First-principles data

Q: What does PBEsol give for LuCuO2 (P6_3/mmc)?
A: The calculated minimum vertical band gap is 2.421 eV.

Q: What does HSE06 give for SnO2 (I4/m)?
A: The calculated minimum vertical band gap is 3.804 eV.
In experiments on SnO2 (P42/mnm), the band gap is 3.5 eV (approximate).

Q: What does MACE-MPA-0 (machine-learned potential) give for WPd2Cu (Fmmm)?
A: The formation energy is 0.06 eV per atom.

Q: What does HSE06+D3 give for 1T-SnSe2 (P-3m1) (under biaxial strain of +0.75% in the (10-10) plane)?
A: The cell volume per atom is 27.3 Å³/atom.
In the lab, unstrained SnSe2 (P-3m1) shows a volume of 25.73 Å³/atom (diffraction).

Task: estimate the TASK result for SrMgO4 (C2).
Answer: strong-absorption onset (α = 10 μm⁻¹) 5.086 eV, power reflection coefficient at 589 nm 6.308 %, index of refraction at 589 nm 1.671, optical extinction coefficient at a wavelength of 589 nm 0.000, index of refraction at 193 nm 1.637 and optical extinction coefficient at a wavelength of 193 nm 0.125

Task: estimate the r²SCAN+D3(BJ) result for YInCl6 (C2/c).
Answer: average electron effective mass 1.03 m_0

Task: estimate the HSE06 result for Ti6Ga2S (Fm-3m).
Answer: shear modulus (VRH average) 60.62 GPa, VRH-averaged elastic modulus E 157.0 GPa, c11 193.1 GPa, c12 94.51 GPa, c44 69.58 GPa and Voigt-Reuss-Hill Poisson ratio ν_VRH 0.295

Task: estimate the HSE06+D3 result for MgAt2 (P-3m1).
Answer: c33 12.92 GPa, c44 2.62 GPa and Voigt-Reuss-Hill Poisson ratio ν_VRH 0.269